DFT results

hexagonal tantalum nitride [P-62m] was studied in GGA-PBEsol, where its density of states within about 0.2 eV of the Fermi level equals 0.100 states/eV per atom.
cubic tin disulfide [Fd-3m] (-0.5% biaxial strain in the (001) plane) was studied in GGA-PBE (remark: doubtful), where its static dielectric constant equals 14.0. In experiments on unstrained SnS2 (P-3m1), the static permittivity is 6.2 (along c).
Hg2ClI [I4mm] (+1% uniaxial strain along [110]) was studied in r²SCAN+D3(BJ), where its volume equals 32.3 Å³/atom.
tetragonal VZnNd₂O₆ [P4/mmm] was studied in GGA-PBEsol, where its volume equals 11.4 Å³/atom.
monoclinic PtSn₂ZrTe₈ [C2/m] was studied in r²SCAN, where its volume equals 32.6 Å³/atom.
fcc Ca [Fm-3m] (at 8 GPa) was studied in GGA-PBE (remark: doubtful), where its density of states within about 0.2 eV of the Fermi level equals 0.842 states/eV per atom.
Within LDA, a sheet of Ce₂TeI₂ (on the lattice of La2TeI2) is found to have a work function of 3.98 eV.
SnSiO4 [C2/m] (-2% biaxial strain in the (100) plane) was studied in MACE-MPA-0 (machine-learned potential), where its volume equals 20.1 Å³/atom.
Within PBE+D3(BJ), hexagonal ReTi₃S₈ [P-6m2] is found to have a largest spin moment on one atom of 0.140 μB.
rhombohedral GaCrSr₃O₆ [R-3c] was studied in PBE+U, where its magnetic moment equals 0.00 μB/atom.
rock-salt CaS [Fm-3m] (-0.75% biaxial strain in the (001) plane) was studied in GGA-PBE, where its volume equals 23.0 Å³/atom. Measurements on unstrained CaS (Fm-3m) find a volume of 23.03 Å³/atom (diffraction).
orthorhombic GaIn₂Sb₃ [Imm2] was studied in r²SCAN, where its volume equals 33.0 Å³/atom.
Within GGA-PBE, rhombohedral AlGaO₃ [R-3] is found to have an energy relative to the R32 order of -3.478 meV/atom.
Al2Te3 [R3] (+4.5% shear strain between [1-100] and [0001]) was studied in GGA-PBE (remark: doubtful), where its hole mass (harmonic mean over directions) equals 0.484 m_e.
cubic AlRu₂Mo [Fm-3m] was studied in GGA-PBE, where its elastic constant C44 equals 108.9 GPa, its Poisson's ratio (Hill average) equals 0.344, its longitudinal speed of sound in a polycrystal equals 6.158 km/s, its transverse speed of sound in a polycrystal equals 3.004 km/s and its elastic Debye temperature equals 414.1 K.
rock-salt gallium nitride was studied in GGA-PBE, where its density equals 7.143 g/cm³, its mean distance to the nearest neighbour equals 2.135 Å, its lattice constant a equals 4.270 Å and its shortest distance from Ga to another atom equals 2.135 Å. When GaN (hexagonal, P63mc) is measured, the density is 6.1 g/cm³ (293 K).
orthorhombic ordered In₀.₂Ga₀.₂Al₀.₆P [Imm2] (+1.2% biaxial strain in the (010) plane) was studied in GGA-PBE, where its calculated band gap equals 1.34 eV.
Within revPBE, monoclinic sodium zinc orthosilicate [Pc] (+1.2% biaxial strain in the (001) plane) is found to have a calculated smallest direct gap of 3.718 eV.
monoclinic TiHfN₂O [Cm] (+1.12% shear strain between [100] and [010]) was studied in GGA-PBEsol, where its calculated smallest direct gap equals 1.691 eV.
Within r²SCAN, chalcopyrite magnesium germanium arsenide is found to have a density of 4.157 g/cm³, a mean distance to the nearest neighbour of 2.482 Å, a lattice constant a of 5.957 Å, a lattice constant c of 11.11 Å and a mean distance from the Mg site to its 4 nearest neighbours of 2.612 Å.
Within LDA, In2Al3As5 [R3m] (+3% biaxial strain in the (0001) plane) is found to have a volume of 25.4 Å³/atom.
tetragonal ordered CdS₀.₅Se₀.₅ [P4/mmm] was studied in revPBE, where its volume equals 22.7 Å³/atom.
Within PBE+D3(BJ), trigonal Bi₃Te₂Se [P3m1] (-2.4% biaxial strain in the (0001) plane) is found to have a lattice constant a of 4.249 Å, a lattice constant c of 24.09 Å, a density of 8.473 g/cm³, a mean distance to the nearest neighbour of 3.029 Å, a shortest distance from Bi to its first shell of neighbours of 2.884 Å and a longest distance from Bi to its first shell of neighbours of 3.241 Å.
rhombohedral ZrNbCN [R3m] was studied in SevenNet-0 (machine-learned potential), where its volume equals 11.9 Å³/atom.
orthorhombic CSi₂O₆ [C222] was studied in PBE+U (remark: doubtful), where its hole mass (harmonic mean over directions) equals 2.442 m_e.
orthorhombic AgW₂ [Fmmm] (+0.75% uniaxial strain along [100]) was studied in EAM (force field), where its volume equals 16.9 Å³/atom.
cubic cesium antimonide [Fm-3m] (at 2 GPa) was studied in GGA-PBEsol, where its lattice constant a equals 8.676 Å, its density equals 5.293 g/cm³ and its mean distance to the nearest neighbour equals 3.757 Å. Experimentally, Cs3Sb (cubic, Fm-3m) at ambient pressure has a = 9.14 Å and a density of 4.4 g/cm³.
trigonal HfSSe [P3m1] was studied in WC, where its calculated smallest direct gap equals 1.500 eV.
Within HSE06@PBE, rhombohedral boron nitride is found to have a calculated band gap of 5.39 eV. In experiments on BN (R3m), the optical gap is 5.95 eV (3-layer polytype, 8 K, micro-photoluminescence).
Within GGA-PBEsol, trigonal ordered Ga₀.₅Al₀.₅N [P3m1] is found to have a volume of 10.9 Å³/atom.
Within LDA, orthorhombic bismuth antimonate [Cmmm] (-1.6% biaxial strain in the (001) plane) is found to have an electron effective mass of 0.38 m_e.
Within GGA-PBE, orthorhombic Al₅Cu₄Ir₃ [Cmm2] is found to have a volume of 14.0 Å³/atom.